Simulation summary

Formula; Space group; Case; Functional; Remark; Result; observed
rhombohedral AlInSc₂N₄; R-3m, rhombohedral; -; r2SCAN; -; hole effective mass m_h* harmonically averaged over directions 0.652 mₑ; -
orthorhombic NiMoTi; Fmmm, orthorhombic; -; r2SCAN; -; "D_calc 7.907 g/cm³; average distance from each atom to its closest neighbor 2.471 Å; cell parameter a 4.767 Å; lattice constant b 8.259 Å; unit-cell edge length c 8.640 Å; mean distance d_avg of the 15 nearest atoms from the Mo site 2.902 Å"; -
cubic GaPtZrLi; F-43m, cubic; (001) biaxial strain, ε = +3%; DD-PBE0; -; calculated energy gap 1.48 eV; -
cubic Mn₄PdCo₃; Im-3m, cubic; using the Co₃NiMn₄ cell parameters; r2SCAN+rVV10; -; "average DOS within approximately ±0.2 eV of the Fermi level 0.624 states/eV per atom; spin polarization near the Fermi level 84.91 %; maximum local spin moment 3.309 μB"; -
LuGaO3; R-3c; -; r2SCAN; -; hole effective mass m_h* harmonically averaged over directions 1.430 mₑ; -
orthorhombic SZO; Pnma, orthorhombic; -; PBEsol; -; atomic volume 13.7 Å^3/atom; volume 13.79 Å³/atom (diffraction)
cubic NaKRbAs; F-43m, cubic; -; RPA@r2SCAN; doubtful: it includes the strain energy of another functional's geometry; E_f -0.45 eV per atom; -
tetragonal CuSrO₂; -; -; PBEsol; -; atomic volume 13.0 Å^3/atom; -
In3GaP3As; Amm2; +1% biaxial strain in the (001) plane; LDA; -; "E(ε) − E(0) 1.478 meV/atom; average in-plane stress (σ_xx + σ_yy)/2 (tensile > 0) 0.965 GPa"; -
monoclinic B₃AlP₃Sb; Cm, monoclinic; -; r2SCAN; -; E_f -0.19 eV per atom; -
MnCdCl2; C2/m; -; WC; doubtful: it includes the strain energy of another functional's geometry; E_f -0.58 eV per atom; -
cubic ordered Ge₀.₅Si₂.₅N₄; F-43m, cubic; at 6 gigapascals; DD-r2SCANH; -; calculated minimum direct band gap 5.608 eV; -
monoclinic HgZnTeSe; Cm, monoclinic; -; B1WC; -; calculated minimum direct band gap 0.630 eV; -
monoclinic InCu₅; C2/m, monoclinic; ε_biax = +3% in the (001) plane, all other strains zero; PBEsol; -; min. optical phonon freq. at Γ (imag. as negative) 69.07 cm⁻¹; -
tetragonal Zr₆CO₅; P4/mmm, tetragonal; -; SevenNet-l3i5 (machine-learned potential); -; "elastic modulus C44 60.78 GPa; ν_VRH 0.346; longitudinal sound speed in the polycrystalline material 6.978 km s⁻¹; v_t (polycrystal) 3.383 km s⁻¹; Debye characteristic temperature from elastic data 478.0 K"; -
monoclinic InPdIr; C2/m, monoclinic; -; r2SCAN; -; resistivity ρ at 300 K 39.7 uOhm cm; -